Calculated properties

| crystal | symmetry | system | functional | remark | highest Γ-point phonon frequency [cm^-1] | measured |
|---|---|---|---|---|---|---|
| indium(III) antimonide-IV | No. 63 | +2.4% uniaxial strain along [100] | PBEsol | without LO-TO splitting | 135 | unstrained InSb (F-43m): highest zone-centre phonon 179.5 cm⁻¹ (300 K, THz-TDS and far-FTIR reflectivity) |
| AuNi | Pm-3m | - | r2SCAN | without LO-TO splitting | 202 | - |
| barium monoxide | No. 186 | on the lattice of PbO | vdW-DF2 | without LO-TO splitting | 378 | unstrained BaO (Fm-3m): highest zone-centre phonon 146 cm⁻¹ (infrared TO mode) |
| TiVCSi | P-3m1 | - | PET-OMAD-S (machine-learned potential) | without LO-TO splitting | 688 | - |
| MoZn2Al | P4/mmm | +4.5% shear strain between [100] and [001] | r2SCAN | without LO-TO splitting | 345 | - |
| V8Au | I4/mmm | +2% biaxial strain in the (001) plane | PET-OMat-S (machine-learned potential) | without LO-TO splitting | 304 | - |
| CaAgCsTe2 | No. 119 | - | r2SCAN | without LO-TO splitting | 216 | - |
| CaSrS2 | No. 166 | - | vdW-DF-cx | without LO-TO splitting | 256 | - |